{"formula": "Rb3TcO4", "sg": "I-42m", "xc": "DFT (PBEsol)", "highest zone-centre vibration of the computed cell [cm⁻¹]": 786.7}
{"formula": "W2O3I4", "sg": "P-1", "case": "Se_I (site 3 of 3), 1-in-16 replacement", "xc": "rVV10", "remark": "doubtful: the cell isn't fully relaxed", "net spin moment of the cell [μB]": 0.945, "largest spin moment on one atom [μB]": 0.376}
{"formula": "Fe4Co2Pt5Ni5", "sg": "Amm2", "xc": "r2SCAN+rVV10", "density of states within about 0.4 eV of the Fermi level [states/eV per atom]": 0.557, "spin polarisation near the Fermi level [%]": -43.30, "largest spin moment on one atom [μB]": 3.338}
{"formula": "ZrGe", "sg": "Cmcm", "xc": "r2SCAN+SOC", "remark": "doubtful: it includes the strain energy of another functional's geometry", "energy of formation [eV/atom]": -0.87}
{"formula": "SrMgAg2Zn2", "sg": "P-3m1", "xc": "r2SCAN meta-GGA", "lattice constant a [Å]": 4.541, "lattice constant c [Å]": 7.283, "density [g/cm³]": 5.853, "mean distance to the nearest neighbour [Å]": 2.814, "shortest distance between two atoms [Å]": 2.622}
{"formula": "Ti5CrRh4(110)", "sg": "P4/mmm", "case": "8.4 Å slab", "xc": "r2SCAN meta-GGA", "remark": "doubtful", "surface energy [J/m2]": 1.94}
{"formula": "L12 Pt3Sn", "sg": "Pm-3m", "xc": "vdW-DF2", "volume [Å³/atom]": 18.6, "measured": "volume 16.00 Å³/atom (diffraction)"}
{"formula": "LaCoC", "sg": "P42/mmc", "case": "neutral Co vacancy, 24-atom cell, from the pure elements", "xc": "DFT-LDA", "remark": "doubtful: it includes the strain energy of another functional's geometry", "defect formation energy [eV]": 2.51}
{"formula": "CaSnS2(100)", "sg": "P4/nmm", "case": "8.1 Å slab", "xc": "DFT (PBEsol)", "electron affinity [eV]": 3.29}
{"formula": "LaCuO2", "sg": "P63/mmc", "case": "Lu substituting for La, 1 in 8", "xc": "HSE06 hybrid DFT", "substitution energy [eV]": 0.18}
{"formula": "SrAg2S2", "sg": "P-3m1", "case": "Na_Sr, 1-in-9 replacement", "xc": "DFT (PBEsol)", "substitution energy [eV]": 2.88}
{"formula": "La4Ga2Al(10-11)", "sg": "R-3m", "case": "8.8 Å slab", "xc": "HSE06 hybrid DFT", "work function [eV]": 2.70}